Calculated properties

We ran vdW-DF-cx on VN (P4/nmm) (at 2 GPa) and found that its average volume per atom is 8.6 Å3/atom. In the lab, VN (Fm-3m) at ambient pressure shows a volume of 8.82 Å³/atom (293 K, diffraction).
When Hf<sub>3</sub>S<sub>5</sub>Se (P3m1) is calculated with PET-OMat-S+D3(BJ) (machine-learned potential), the average volume per atom is 22.0 Å3/atom.
We ran PET-OMAD-S (machine-learned potential) on ZnCdC<sub>4</sub>N<sub>4</sub>S<sub>4</sub> (I-4) (+2.4% uniaxial strain along [001]) and found that its average volume per atom is 20.6 Å3/atom.
We ran PET-MAD-S 1.6 (machine-learned potential) on GeSi<sub>3</sub>O<sub>8</sub> (Cmmm) (-1.5% biaxial strain in the (001) plane) and found that its average volume per atom is 8.0 Å3/atom.
When Al<sub>2</sub>NP (P3m1) (-1.2% uniaxial strain along [1-100]) is calculated with PET-OMAD-S (machine-learned potential), the average volume per atom is 14.9 Å3/atom.
We ran LDA on PtTe (P6<sub>3</sub>/mmc) and found that its average volume per atom is 21.3 Å3/atom. Experimentally, it has a volume of 19.93 Å³/atom (diffraction).
When R8 Ge (R-3) is calculated with PBE, the average volume per atom is 21.6 Å3/atom. As measured, Ge (Fd-3m) has a volume of 22.63 Å³/atom (298 K, diffraction).
When 4H-ZnS (P63mc) (-1.5% biaxial strain in the (0001) plane) is calculated with PET-OMat-S (machine-learned potential), the average volume per atom is 19.8 Å3/atom. Measurements on unstrained ZnS (4-layer polytype, P63mc) find a volume of 19.81 Å³/atom (diffraction).
We ran PBEsol on Al<sub>2</sub>SeS (Pmn2<sub>1</sub>) (remark: doubtful) and found that its average volume per atom is 24.2 Å3/atom.
We ran PBE+D3(BJ) on HgZnSeTe (R3m) and found that its average volume per atom is 28.3 Å3/atom.
When MgSiAs<sub>2</sub> (R-3m) is calculated with PBEsol, the average volume per atom is 19.0 Å3/atom.
When LaOs3Pb2 (P6/mmm) is calculated with PET-OMat-S (machine-learned potential), the average volume per atom is 21.4 Å3/atom.
We ran PBEsol on ZnCuO<sub>2</sub> (P3m1) and found that its average volume per atom is 11.5 Å3/atom.
When ZrHfO<sub>4</sub> (Pmmn) (+1.6% biaxial strain in the (001) plane) is calculated with PBE, the average volume per atom is 11.7 Å3/atom.
When TiWSi<sub>2</sub> (P-6m2) is calculated with SCAN, the average volume per atom is 14.7 Å3/atom.
When Ni<sub>2</sub>FeTeO<sub>6</sub> (R3) (+2% biaxial strain in the (0001) plane) is calculated with PET-OMat-S (machine-learned potential) (remark: not the ground state), the average volume per atom is 11.3 Å3/atom.